Calculated properties

With r2SCAN meta-GGA, we obtain for cubic hafnium monosilicide (Fm-3m) a mean atomic volume of 19.0 A^3/atom. Experiment gives HfSi (Pnma) a volume of 16.97 Å³/atom (diffraction).

With SevenNet-l3i5 (machine-learned potential), we obtain for orthorhombic GaAgMg2Se2S2 (Fmm2) a mean atomic volume of 24.4 A^3/atom.

With HSE06 hybrid DFT, we obtain for K2CdGeSe3S (Cm) a mean atomic volume of 27.7 A^3/atom.

Calculations on monoclinic Sn4Cu2Ni (C2/m) with r2SCAN meta-GGA yield a mean atomic volume of 18.9 A^3/atom.

Calculations on trigonal AlInSb2 (P3m1) with DFT (PBEsol) yield a mean atomic volume of 31.8 A^3/atom.

Calculations on triclinic Ti2Cs2TeSe3 (P1) with HSE06 hybrid DFT yield a mean atomic volume of 38.5 A^3/atom.

Calculations on RbInTe (P21/m) with PET-MAD-S 1.6 (machine-learned potential) yield a mean atomic volume of 39.3 A^3/atom.

With PET-MAD-S 1.6 (machine-learned potential), we obtain for BaMg5Ga2 (Immm) a mean atomic volume of 25.1 A^3/atom.